Calculated properties

TiVN2 (space group R-3m), -2.25% biaxial strain in the (0001) plane by DFT-PBEsol -> calculated band gap 0.00 eV
cubic TaBiBa2O6 (space group Fm-3m), under an applied pressure of 2.5 GPa by rev-vdW-DF2 -> calculated band gap 2.68 eV; vs measured: TaBiBa2O6 (R-3): band gap 3.2 eV (film, 40 nm, optical absorption)
CoSr2N2O8 (space group C2/m) by DFT-HSE06 -> calculated band gap 3.71 eV
CuNCO (space group P2_1/m), -1.5% (001) biaxial strain by evGW@r²SCAN -> calculated band gap 5.32 eV
Cd2Mg2CsAs3 (space group Pmmm) by DFT-HSE06 -> calculated band gap 1.33 eV
Al4GaN2P3 (space group R3m) by DFT-HSE06 -> calculated band gap 0.47 eV
Sn2Cu3Ni3 (space group Pmmm) by DFT-HSE06 -> calculated band gap 0.00 eV
BSc3N4 (space group Imm2) by DFT (LDA) -> calculated band gap 1.72 eV
ordered In0.125Al0.875As0.875P0.125 (space group Cm), under an applied pressure of 2 GPa by DFT-HSE06 -> calculated band gap 1.95 eV
SnCo2Fe5 (space group I4/mmm) by PBEsol+DMFT -> calculated band gap 0.00 eV
AlV3Mn2S8 (space group R-3m) by DFT-HSE06 -> calculated band gap 1.46 eV
Nb2MnS4Se2 (space group P3m1), AFM, alternating (0001) planes by DFT-HSE06 -> calculated band gap 0.00 eV
PtTl2F6 (space group P-3m1), +3% uniaxial strain along [1-100], other dimensions held by DFT-HSE06 -> calculated band gap 3.94 eV
AuRbF6 (space group R-3) by r²SCAN0 -> calculated band gap 5.62 eV
ZnS (space group P3m1), (10-10)-plane biaxial strain: +2%, cell clamped out of plane by DFT-HSE06 -> calculated band gap 3.15 eV; vs measured: unstrained ZnS (β, F-43m): band gap 3.6 eV (0 K)
CdSn4Se5 (space group I4/mmm) by DFT-r2SCAN -> calculated band gap 0.00 eV
PbMgSSe (space group R3m), uniaxially strained by +1.2% along [0001] by HSE06@PBE -> calculated band gap 1.17 eV
GaCu2AgS4 (space group Pmn2_1), uniaxially strained by -3% along [001] by BLYP -> calculated band gap 0.00 eV
ordered Ba0.25Sr0.75O2 (space group Fmmm), uniaxially strained by -2% along [001] by DFT-HSE06 -> calculated band gap 4.21 eV
Zn4FeHf (space group F-43m) by HISS (remark: doubtful: the gap is so narrow that the bands may be crossed or inverted) -> calculated band gap 0.02 eV
In2AgAu2Pt (space group R3m), under an applied pressure of 4.5 GPa by DFT-HSE06 -> calculated band gap 0.00 eV
ordered Hg0.25Cd0.75S0.875Se0.125 (space group P3m1), in the unit cell of Pb2Cd6S7Se by TASK -> calculated band gap 1.24 eV
Pt5MnSb (space group P4/mmm) by DFT-PBEsol -> calculated band gap 0.00 eV
GaNiPdMn (space group I-4m2), +1% (001) biaxial strain by PBEsol+DMFT -> calculated band gap 0.00 eV
CrB-type TaB by DFT-PBEsol -> calculated band gap 0.00 eV; vs measured: band gap 0 eV (a metal, no gap)
RbCs3OI2 (space group Immm) by TPSS -> calculated band gap 1.29 eV
ordered Ge0.375Sn0.625 (space group Fmm2) by DFT-HSE06 -> calculated band gap 0.00 eV
Pb2CaB6O12 (space group R-3), -2.25% biaxial strain in the (0001) plane, other dimensions held by rev-vdW-DF2 -> calculated band gap 4.07 eV
ScAgSeS (space group R3m) by DFT-HSE06 -> calculated band gap 2.12 eV
TiPbO3 (space group Amm2) by WC -> calculated band gap 1.95 eV
In2GaBN4 (space group I-42m) by DFT (LDA) -> calculated band gap 0.69 eV
VPSe (space group Immm), +2.25% (001) biaxial strain by DFT-HSE06 -> calculated band gap 0.00 eV